Computed values

Q: What does SevenNet-l3i5 (machine-learned potential) give for Sn2ZnO2Cl2 in C2/m?
A: The GH is 9.84 GPa, the aggregate Young's modulus Y (VRH) is 25.41 GPa, the Poisson's ratio (Voigt–Reuss–Hill average) is 0.291, the polycrystalline longitudinal sound velocity is 2.703 km/s, the transverse elastic wave velocity in the polycrystal is 1.467 km/s and the Debye temperature (elastic) is 176.5 K.

Task: estimate the PET-OMAD-S (machine-learned potential) result for Sc3ZrIr2Rh2 in P4mm.
Answer: GH 39.44 GPa, aggregate Young's modulus Y (VRH) 109.0 GPa, elastic constant C11 172.9 GPa, elastic constant C12 145.1 GPa, elastic constant C13 141.7 GPa and elastic constant C33 186.7 GPa

Task: estimate the SevenNet-0 (machine-learned potential) result for TaIr3O8 in R-3.
Answer: GH 85.05 GPa, aggregate Young's modulus Y (VRH) 230.5 GPa, elastic constant C11 365.1 GPa, elastic constant C12 180.3 GPa, elastic constant C13 233.7 GPa and elastic constant C33 372.4 GPa

Task: estimate the r²SCAN result for RbAgSiBr6 in P312.
Answer: GH 4.16 GPa, aggregate Young's modulus Y (VRH) 11.32 GPa, elastic constant C11 26.40 GPa, elastic constant C12 17.39 GPa and elastic constant C13 9.13 GPa

Q: What does PET-OMat-S (machine-learned potential) give for GaIn4AsBi4 in R3m?
A: The GH is 13.90 GPa, the aggregate Young's modulus Y (VRH) is 36.43 GPa, the elastic constant C11 is 52.56 GPa, the elastic constant C12 is 25.92 GPa, the elastic constant C13 is 16.76 GPa and the elastic constant C33 is 64.48 GPa.

Q: What does PET-OMAD-S (machine-learned potential) give for ZrNb2MoSi4 in R-3m?
A: The GH is 30.41 GPa, the aggregate Young's modulus Y (VRH) is 85.32 GPa, the elastic constant C11 is 194.9 GPa, the elastic constant C12 is 119.8 GPa, the elastic constant C13 is 136.2 GPa and the elastic constant C33 is 151.2 GPa.

Task: estimate the SevenNet-0 (machine-learned potential) result for ordered TaSb0.5As0.25P0.25 in P-3m1.
Answer: GH 20.13 GPa, aggregate Young's modulus Y (VRH) 57.73 GPa, elastic constant C11 152.8 GPa, elastic constant C12 136.8 GPa, elastic constant C13 143.7 GPa and elastic constant C33 173.2 GPa

Task: estimate the MACE-MPA-0 (machine-learned potential) result for C15 TaV2 in Fd-3m.
Answer: GH 98.19 GPa, aggregate Young's modulus Y (VRH) 255.8 GPa, elastic constant C11 352.2 GPa, elastic constant C12 147.8 GPa, elastic constant C44 95.60 GPa and Poisson's ratio (Voigt–Reuss–Hill average) 0.302
Experiment gives it a shear modulus of 47.8 GPa (10 K, resonant ultrasound spectroscopy) and a Poisson's ratio of 0.375 (300 K, resonant ultrasound spectroscopy). Experiment gives TaV2 (alloy, Im-3m) a Young's modulus of 143.8 GPa (295 K, resonant ultrasound spectroscopy).

Q: What does PET-OMat-S (machine-learned potential) give for CoRuHf3Si4 in Cm?
A: The GH is 80.38 GPa, the aggregate Young's modulus Y (VRH) is 207.7 GPa, the Poisson's ratio (Voigt–Reuss–Hill average) is 0.292, the polycrystalline longitudinal sound velocity is 5.357 km/s, the transverse elastic wave velocity in the polycrystal is 2.904 km/s and the Debye temperature (elastic) is 385.8 K.

Q: What does SevenNet-l3i5 (machine-learned potential) give for In7N3Sb2As2 in P1?
A: The GH is 17.02 GPa, the aggregate Young's modulus Y (VRH) is 45.99 GPa, the Poisson's ratio (Voigt–Reuss–Hill average) is 0.351, the polycrystalline longitudinal sound velocity is 3.501 km/s, the transverse elastic wave velocity in the polycrystal is 1.677 km/s and the Debye temperature (elastic) is 193.9 K.

Q: What does MACE-MPA-0 (machine-learned potential) give for BaRhAsO6 in P-31c?
A: The GH is 37.84 GPa, the aggregate Young's modulus Y (VRH) is 100.8 GPa, the elastic constant C11 is 186.8 GPa, the elastic constant C12 is 94.09 GPa, the elastic constant C13 is 51.94 GPa and the elastic constant C33 is 145.7 GPa.

Q: What does HSE06 give for Mn2Ti2CSi2 in I4/mmm (remark: doubtful)?
A: The GH is 81.22 GPa, the aggregate Young's modulus Y (VRH) is 200.5 GPa, the elastic constant C11 is 289.5 GPa, the elastic constant C12 is 48.52 GPa, the elastic constant C13 is 36.62 GPa and the elastic constant C33 is 310.0 GPa.

Q: What does PET-OMat-S+D3(BJ) (machine-learned potential) give for HfSn2SSe5 in P3m1?
A: The GH is 19.02 GPa, the aggregate Young's modulus Y (VRH) is 48.11 GPa, the elastic constant C11 is 110.6 GPa, the elastic constant C12 is 33.44 GPa, the elastic constant C13 is 11.51 GPa and the elastic constant C33 is 33.09 GPa.

Task: estimate the MACE-MPA-0 (machine-learned potential) result for Cu6NbVTe8 in P-4m2.
Answer: GH 20.46 GPa, aggregate Young's modulus Y (VRH) 49.65 GPa, elastic constant C11 56.90 GPa, elastic constant C12 13.98 GPa, elastic constant C13 15.91 GPa and elastic constant C33 54.58 GPa

Task: estimate the PET-OMAD-S (machine-learned potential) result for W3Pb in Pm-3n.
Answer: GH 88.82 GPa, aggregate Young's modulus Y (VRH) 237.2 GPa, elastic constant C11 440.8 GPa, elastic constant C12 138.9 GPa, elastic constant C44 61.35 GPa and Poisson's ratio (Voigt–Reuss–Hill average) 0.335

Q: What does PET-OMat-S (machine-learned potential) give for UNiBi2 in P4/nmm (remark: not the ground state)?
A: The GH is 23.79 GPa, the aggregate Young's modulus Y (VRH) is 64.00 GPa, the elastic constant C11 is 106.4 GPa, the elastic constant C12 is 74.10 GPa, the elastic constant C13 is 38.57 GPa and the elastic constant C33 is 108.5 GPa.